DyPtSi (Pnma): calculated and measured properties

Volume: experiment: 18.26 Å³/atom (diffraction) | calculated: r2SCAN 18.5 Å³/atom